compound	space group	system	method	remark	result	experiment
Nb1 W1	R-3m, no. 166	-	GGA-PBE	-	density of states within about 0.4 eV of the Fermi level 0.694 states/eV per atom; energy relative to the Cmmm order 1.650 meV/atom	-
CuZn5O6	P3m1	-	MACE-MPA-0 (machine-learned potential)	-	shear modulus (Hill average) 33.58 GPa; Young's modulus (Hill average) 92.71 GPa; elastic constant C11 181.9 GPa; elastic constant C12 115.0 GPa; elastic constant C13 95.49 GPa; elastic constant C33 187.3 GPa	-
r-BN	R3m, no. 160	-	GFN1-xTB (tight binding)	-	volume 9.2 Å³ per atom	BN (F-43m): volume 5.91 Å³/atom (diffraction)
Ca1 O11 Ta2 V2	R-3m, no. 166	-	PBE+U	-	volume 14.9 Å³ per atom	-
MoSSe	P-6m2	P-6m2 order with 5% unlike pairs	GFN1-xTB (tight binding)	doubtful: it relaxed to a cell whose proportions differ from the given one's by over 8%	volume 19.1 Å³ per atom	-
GaAlN2	P3m1	+0.75% biaxial strain in the (11-20) plane	GGA-PBE	-	static permittivity 9.8	-
S4 Se4 Ta1 W3	P-6m2, no. 187	-	GGA-PBE	doubtful	density of states within about 0.4 eV of the Fermi level 0.211 states/eV per atom	-
SnZnTe2	I4/mcm	-	RPBE	-	volume 30.1 Å³ per atom	-
layered LiNbO2	-	under 3 GPa pressure	r2SCAN meta-GGA	-	volume 9.3 Å³ per atom	LiNbO2 (P63/mmc) at ambient pressure: volume 9.66 Å³/atom (diffraction)
Mo3 Ti1	Cmmm, no. 65	-	SevenNet-l3i5 (machine-learned potential)	-	shear modulus (Hill average) 41.26 GPa; Young's modulus (Hill average) 116.5 GPa; Poisson's ratio (Hill average) 0.411; longitudinal speed of sound in a polycrystal 5.605 km/s; transverse speed of sound in a polycrystal 2.177 km/s; elastic Debye temperature 291.6 K	-
ordered Na0.25Rb0.75H	Pmmm, no. 47	-0.5% [010] uniaxial strain	GGA-PBE	-	lattice constant a 4.018 Å; lattice constant b 5.809 Å; lattice constant c 8.241 Å; density 2.447 g/cm³; mean distance to the nearest neighbour 2.782 Å; shortest distance from Rb to its first shell of neighbours 2.808 Å	-
S1 Se1 W1	P-3m1, no. 164	ordered P-3m1 structure with 14% unlike-atom pairs	PBE+D3(BJ)	-	energy relative to the P-6m2 order -2.325 meV/atom	-